Calculated properties

Calculations on Co₅HgO₆ in P3m1 (at 8 GPa) with MACE-MPA-0 (machine-learned potential) yield a mean atomic volume of 12.5 Å³ per atom.

Calculations on Sn₂Mn₅ScC₂ in I4/mmm ((110)-plane biaxial strain: -0.75%) with MACE-MPA-0 (machine-learned potential) yield a mean atomic volume of 13.2 Å³ per atom.

With PBEsol, we obtain for TaLaBa₂O₆ in R3̄ a mean atomic volume of 16.0 Å³ per atom.

Calculations on wurtzite CdTe in P63mc with PBEsol yield a mean atomic volume of 34.4 Å³ per atom. In the lab, CdTe (F-43m) shows a volume of 34.01 Å³/atom (diffraction).